{"compound": "Au2O3", "space_group": "#43", "system": "(0 1 0) surface plane, 6.5 Å film", "method": "DFT (PBE)", "electron affinity [eV]": 6.43}
{"compound": "ordered CdSe0.5Te0.5", "space_group": "#156", "system": "(11-20) surface plane, 9.1 Å film", "method": "RPBE", "electron affinity [eV]": 3.97}
{"compound": "ordered Sc0.5Al0.5N", "space_group": "#8", "system": "(0 1 0) surface plane, 15.4 Å film", "method": "rev-vdW-DF2", "electron affinity [eV]": 2.27}
{"compound": "w-BN", "system": "(10-10) surface plane, 8.8 Å film", "method": "r2SCAN meta-GGA", "electron affinity [eV]": 2.28, "observed": "BN (cubic, F-43m): electron affinity = -0.3 eV"}
{"compound": "Li2ClBr", "space_group": "P3m1", "system": "(11-20) surface, 4.0 Å film", "method": "HSE06 hybrid DFT", "electron affinity [eV]": 1.68}
{"compound": "WCrO6", "space_group": "#85", "system": "2D sheet, 1 layer", "method": "DFT-LDA", "electron affinity [eV]": 8.58}
{"compound": "ordered Ge0.4Si0.6", "space_group": "#12", "system": "(1 0 0) surface plane, 9.8 Å film, hydrogen-capped", "method": "PBE0@PBE", "electron affinity [eV]": 2.77}
{"compound": "diamond cubic Si", "space_group": "Fd-3m", "system": "(001) surface, 12.2 Å film, hydrogen-capped", "method": "DFT (PBE)", "electron affinity [eV]": 3.87}
{"compound": "SnS2", "space_group": "#227", "system": "(0 0 1) surface plane, 10.4 Å film", "method": "DFT (PBEsol)", "electron affinity [eV]": 5.11, "observed": "SnS2 (2H polytype, hexagonal layered, P-3m1): electron affinity = 4.16 eV (single crystal, (001) face, 300 K, IPES and XPS secondary electron cut-off)"}
{"compound": "AsSbCl3I3", "space_group": "#143", "system": "2D sheet, 2 layers", "method": "r²SCAN+D3(BJ)", "remark": "doubtful", "electron affinity [eV]": 4.17}
{"compound": "MoSeS", "space_group": "#6", "system": "2D sheet, 2 layers", "method": "PBE+D3(BJ)", "remark": "doubtful", "electron affinity [eV]": 4.04}
{"compound": "CuTe2Cl", "space_group": "P21/c", "system": "sheet, 1 layer", "method": "PBE+D3", "electron affinity [eV]": 4.00}
{"compound": "InSb-I", "system": "(1 1 0) surface plane, 13.9 Å film", "method": "revTPSS", "electron affinity [eV]": 3.93, "observed": "electron affinity = 4.59 eV (single crystal, (110) face, photoelectric threshold minus gap)"}
{"compound": "WTiO4", "space_group": "#14", "system": "(0 0 1) surface plane, 9.8 Å film", "method": "DFT (PBEsol)", "electron affinity [eV]": 4.69}
{"compound": "ordered Cd0.2Zn0.8Se", "space_group": "#119", "system": "(1 0 0) surface plane, 4.1 Å film", "method": "DFT-LDA", "electron affinity [eV]": 3.69}
{"compound": "Sr2HfO4", "space_group": "#55", "system": "(0 1 0) surface plane, 15.5 Å film", "method": "DFT (PBE)", "electron affinity [eV]": 1.44}
{"compound": "Tl2CdSnTe4", "space_group": "I-42m", "system": "(100) surface, 4.3 Å film", "method": "DFT (PBE)", "electron affinity [eV]": 4.51}
{"compound": "LiBeAs", "space_group": "#129", "system": "(1 0 0) surface plane, 5.6 Å film", "method": "HSE06@PBE", "electron affinity [eV]": 3.49}
{"compound": "2H-ZnS", "system": "(11-20) surface plane, 5.7 Å film", "method": "HSE06@PBE", "electron affinity [eV]": 3.05, "observed": "ZnS (zincblende, F-43m): electron affinity = 3.9 eV"}
{"compound": "Mg2SO", "space_group": "P4/mmm", "system": "(110) surface, 19.4 Å film", "method": "PBE0@PBE", "electron affinity [eV]": 1.87}
{"compound": "Ge2PBr", "space_group": "#31", "system": "2D sheet, 1 layer", "method": "DFT-LDA", "electron affinity [eV]": 4.58}
{"compound": "ordered W0.5Mo0.5S0.5Te1.5", "space_group": "#26", "system": "2D sheet, 1 layer", "method": "PBE0@PBE", "remark": "doubtful", "electron affinity [eV]": 2.91}
{"compound": "ordered GaAs0.4Sb0.6", "space_group": "#44", "system": "(1 0 0) surface plane, 6.3 Å film", "method": "r2SCAN meta-GGA", "electron affinity [eV]": 4.60}
{"compound": "ZnSiP2", "space_group": "#160", "system": "(11-20) surface plane, 3.8 Å film", "method": "DFT (PBEsol)", "electron affinity [eV]": 4.35}
{"compound": "Cd2HgSeTe2", "space_group": "#156", "system": "(11-20) surface plane, 6.7 Å film", "method": "DFT (PBE)", "electron affinity [eV]": 3.99}
{"compound": "ordered Ge0.75Si0.25", "space_group": "#160", "system": "(11-20) surface plane, 11.8 Å film, hydrogen-capped", "method": "r2SCAN meta-GGA", "electron affinity [eV]": 3.36}
{"compound": "B3AlN4", "space_group": "#156", "system": "(11-20) surface plane, 4.0 Å film", "method": "HSE06@PBE", "electron affinity [eV]": 3.12}
{"compound": "LaOI", "space_group": "P4/nmm", "system": "sheet, 2 layers", "method": "r²SCAN+D3(BJ)", "electron affinity [eV]": 2.96}
{"compound": "ordered HfS0.5Se1.5", "space_group": "#12", "system": "2D sheet, 3 layers", "method": "optB88-vdW", "electron affinity [eV]": 5.29}
{"compound": "ordered Mg0.5Zn0.5O", "space_group": "#26", "system": "(0 1 0) surface plane, 5.6 Å film", "method": "DFT-LDA", "electron affinity [eV]": 3.52}
{"compound": "Ag2CeYSe4", "space_group": "C2/m", "system": "(100) surface, 18.5 Å film", "method": "DFT (PBEsol)", "electron affinity [eV]": 3.77}
{"compound": "NaMgF3", "space_group": "Pnma", "system": "(001) surface, 10.7 Å film", "method": "DFT (PBEsol)", "electron affinity [eV]": 2.08}